Computed values

## MoRh$_5$ [Cmmm]
HSE06 results
computed band gap: 0.00 eV

## cubic BaZrO$_3$ [Pm$\bar{3}$m], biaxial ε$_∥$ = -1%, (110) plane
vdW-DF-C09 results
computed band gap: 3.04 eV
experiment: unstrained BaZrO3 (perovskite, Pm-3m): band gap 5.0 eV (powder, optical spectroscopy)

## NaTaI6 [No. 12], biaxially strained by +2% in the (010) plane, cell otherwise fixed
r2SCANh results
computed band gap: 1.84 eV

## Mn$_4$Pd$_8$MgInBi$_2$ [C2/m]
HSE06 results
computed band gap: 0.00 eV

## NaIn$_2$Br$_3$ [C2/c], ordered C2 structure with 56% unlike-atom pairs
CAM-B3LYP results
computed band gap: 5.02 eV

## Ni$_2$CuIn [P4/mmm]
PBEsol+DMFT results
computed band gap: 0.00 eV

## BaCaMg4P4 [Cmme]
HSE06 results
computed band gap: 1.22 eV

## Ta$_2$NbSiC$_4$ [P3m1]
TM results
computed band gap: 0.00 eV

## CaGeSe2 [Fd-3m]
DD-PBE0 results
computed band gap: 2.26 eV

## In$_2$GaAlP$_4$ [R3m], biaxial ε$_∥$ = -1.6%, (0001) plane
PBE0 results
computed band gap: 2.48 eV
experiment: unstrained Al0.25Ga0.25In0.5P (alloy, F-43m): band gap 2.25 eV (disordered alloy, at direct-indirect crossover composition)

## Mg4SSe2Te [C2]
WC results
computed band gap: 2.21 eV

## SrRuTeO$_6$ [P$\bar{3}$1c]
HSE06 results
computed band gap: 1.98 eV

## AlIn$_3$Br$_{12}$ [C2]
GAM results
computed band gap: 2.68 eV

## C18H8N4O2 [C2/m], at 6 GPa
r2SCAN+D4 results
computed band gap: 1.30 eV

## C$_4$H$_8$N$_{10}$O$_8$ [P$\bar{1}$], biaxial ε$_∥$ = +1.6%, (010) plane
rev-vdW-DF2 results
computed band gap: 2.63 eV

## YGe [P6$_3$/mmc], wurtzite-type initial configuration
PBEsol results
computed band gap: 0.00 eV
experiment: YGe (Cmcm): band gap 0 eV (metallic, no gap)

## KTaO$_3$ [Pnma], at 3 GPa
PBEsol0 results
computed band gap: 4.10 eV
experiment: KTaO3 (Pm-3m): band gap 3.6 eV (n-type)

## RbFeO$_6$I [P312]
AM05+U results
computed band gap: 0.00 eV

## Ag$_2$SnGeSi$_2$P$_6$ [P1], ordered P1 structure with 71% unlike-atom pairs
HISS results
remark: doubtful
computed band gap: 0.60 eV

## BaTa$_3$O$_8$ [C2/m]
HSE06 results
computed band gap: 0.00 eV

## Sn3SiO8 [I-42m], on the lattice of Zr3SiO8
DD-RSH-CAM results
computed band gap: 3.90 eV

## Ba3Pb4 [Immm]
SCAN+rVV10 results
computed band gap: 0.00 eV

## Pb5S3Se2 [Immm]
GW (G0W0@PBE) results
computed band gap: 0.60 eV

## Pt$_3$Pd$_2$In [Fddd]
PBEsol results
computed band gap: 0.00 eV

## Pd$_4$AuCuSn$_4$ [Pm], uniaxially strained by +3.6% along [010]
HSE06 results
computed band gap: 0.00 eV

## K2PdS2 [Cmc21]
DD-RSH-CAM results
computed band gap: 3.14 eV

## CHF3 [P63], at 3 GPa
DD-r2SCANH results
computed band gap: 16.21 eV

## La$_2$GeBr$_2$ [R$\bar{3}$m], keeping the La$_2$SnBr$_2$ lattice
HSE06+D3 results
computed band gap: 1.02 eV

## BaFe$_2$Sb$_4$O$_{14}$ [C2/c]
HSE06 results
computed band gap: 2.31 eV

## Co$_4$Pd$_5$PtNi$_2$ [P1], ordered P1 structure with 35% unlike-atom pairs
HSE06 results
computed band gap: 0.00 eV

## ZnP$_2$ [Pna2$_1$]
M05-2X results
computed band gap: 4.19 eV
experiment: ZnP2 (β): band gap 1.6 eV (single crystal, direct, forbidden transition, E perpendicular to c, optical absorption)

## C20H8S2 [P21/c], at 4 GPa
optB88-vdW results
computed band gap: 1.96 eV